Computed values

| crystal | symmetry | case | method | remark | result | measured |
|---|---|---|---|---|---|---|
| In₅PdZr | #123 | - | DFT (PBEsol) | - | lowest optical phonon at the zone centre (negative if imaginary) 71.80 cm⁻¹; resistivity from phonons at 300 K (in the basal plane) 29.96 μΩ cm; resistivity from phonons at 300 K (along c) 61.29 μΩ cm; electron-phonon coupling constant λ 0.718; electrons' mean free path at 300 K 4.716 nm | - |
| Rb₃CsTe₂ | #115 | - | SevenNet-l3i5 (machine-learned potential) | without LO-TO splitting | highest zone-center phonon frequency 74 cm⁻¹ | - |
| KAgF6 | R-3m | at 1.5 GPa | DFT (r2SCAN) | doubtful: two programs disagree under PBEsol | lattice constant a 7.436 Å; change in volume -5.518 % | - |
| ZnMgSe₂ | #166 | - | SCAN+rVV10 | doubtful | hole mass (harmonic mean over directions) 0.565 m_e | - |
| Sr₂CN₂F₂ | #164 | uniaxially strained by +1% along [11̄00], zero transverse strain | HISS | - | lowest optical phonon at the zone centre (negative if imaginary) 74.28 cm⁻¹ | - |
| Ni₄CuRh₃ | #123 | - | DFT (PBEsol) | - | bulk modulus 240 GPa | - |
| IrRu | #129 | - | DFT (PBEsol) | - | resistivity from phonons at 300 K (in the basal plane) 6.835 μΩ cm; resistivity from phonons at 300 K (along c) 8.316 μΩ cm; electron-phonon coupling constant λ 0.534; electrons' mean free path at 300 K 6.481 nm | - |
| InNi₂Zr | #194 | - | MACE-MPA-0 (machine-learned potential) | - | volume 16 Å³ per atom | - |
| VCsS₂ | #15 | in the CsVSe₂ lattice | DFT (r2SCAN) | - | net magnetic moment 0.5 μB per atom | - |
| PNO | #145 | - | hybrid DFT (HSE06) | doubtful: it includes the strain energy of another functional's geometry | formation energy -1.3 eV per atom | PNO (alloy, I-42d): formation enthalpy -371.7 kJ/mol (298 K, high-temperature solution calorimetry in sodium molybdate melt) |
| Ga2S3 | Imm2 | +1% biaxial strain in the (001) plane | DFT (PBEsol) | without LO-TO splitting | highest zone-center phonon frequency 392 cm⁻¹ | unstrained Ga2S3 (Cc): highest zone-centre phonon 407 cm⁻¹ (powder, Raman scattering) |
| BaAg2GeSi | Fmm2 | - | r2SCAN+rVV10 | - | density of states within about 0.4 eV of the Fermi level 0.357 states/eV per atom | - |
| Ga₄InAs₂Sb₃ | #160 | uniaxial [0001] strain of -1.5% | DFT (PBEsol) | - | lowest optical phonon at the zone centre (negative if imaginary) 31.21 cm⁻¹ | - |
| PtPdMg₂Sr₂Si₄ | #21 | - | WC | - | volume 19 Å³ per atom | - |
| Mn₂NbTa₃ | #42 | - | hybrid DFT (HSE06) | doubtful: it relaxed to a cell whose proportions differ from the given one's by over 8% | theoretical band gap 0.0 eV | - |
| Rb₃ICl₂F₆ | #12 | - | PBEsol+D3(BJ) | doubtful: it includes the strain energy of another functional's geometry | energy of mixing from RbClF2 and RbIF2 in the R-3m structure 3.709 meV/atom | - |